{"formula": "Mn2TiO6", "sg": "C2/m", "xc": "r2SCAN", "lowest optical vibration at Γ [cm⁻¹]": 122}
{"formula": "NbIr2B2", "sg": "C2/m", "xc": "r2SCAN", "shear modulus [GPa]": 77, "Young's modulus [GPa]": 208}
{"formula": "Be2 Co1 Ni1", "sg": "#123", "xc": "phonons alone in r²SCAN, at 300 K", "mean free path of electrons at 300 K in r2SCAN, with any correction for spin-orbit coupling [nm]": 19.6, "phonon-limited resistivity at 300 K [μΩ cm]": 4.95}
{"formula": "As2 Cu1", "sg": "#14", "xc": "HSE06", "calculated least direct gap [eV]": 1.26, "density [g/cm³]": 6.01, "energy above competing phases [meV/atom]": -19, "observed": "density = 5.97 g/cm³ (paxite, calculated from X-ray cell)"}
{"formula": "olivine lithium nickel phosphate", "xc": "r²SCAN+U", "bulk modulus [GPa]": 111, "observed": "bulk modulus = 94 GPa (powder, synchrotron XRD in a diamond anvil cell to 39.7 GPa)"}
{"formula": "Ag2 Ru3 S1 Te6", "sg": "#31", "xc": "r²SCAN+rVV10", "volume [Å³/atom]": 22.1}
{"formula": "Be1 Cs8 O16 Ti4 Zn3", "sg": "#5", "xc": "r2SCAN", "volume [Å³/atom]": 18.4}
{"formula": "Hf1 N4 Nb4 O8 Ti1", "sg": "#4", "case": "gap: HSE06, wavelength: 532, pitch: 239, height: 266", "xc": "an index that was given by hand", "remark": "with an index that was given by hand", "efficiency of a flat lens's zone at 532 nm [%]": 80, "film's refractive index n at 532 nm": 3.00, "film's extinction coefficient k at 532 nm": 0.00}
{"formula": "Nb3 Te4", "sg": "#176", "xc": "r²SCAN+rVV10", "magnetic moment [μB/atom]": 0.00}
{"formula": "Ga1 Mg3 N1", "sg": "#221", "case": "spin-orbit: if heavy", "xc": "r2SCAN", "phonon-limited resistivity at 300 K along the best direction in r2SCAN, with any correction for spin-orbit coupling [μΩ cm]": 13.31, "ratio of the highest to the lowest resistivity by direction in r2SCAN, with any correction for spin-orbit coupling": 1.00, "phonon-limited resistivity at 77 K by Ziman's formula in r2SCAN, with any correction for spin-orbit coupling [μΩ cm]": 1.64, "rise of the phonon-limited resistivity with temperature at 300 K in r2SCAN, with any correction for spin-orbit coupling [% per K]": 0.395, "Drude lifetime of the electrons at 300 K in r2SCAN, with any correction for spin-orbit coupling [fs]": 14.7, "plasma energy in r2SCAN, with any correction for spin-orbit coupling [eV]": 5.01}
{"formula": "Ag2 Mg1 O4", "sg": "#88", "xc": "r2SCAN", "calculated Kane energy of the transition across the least direct gap [eV]": 0.00}
{"formula": "Bi1 Cs3 Sb1 Y1", "sg": "#57", "xc": "r2SCAN", "magnetic moment [μB/atom]": 0.00}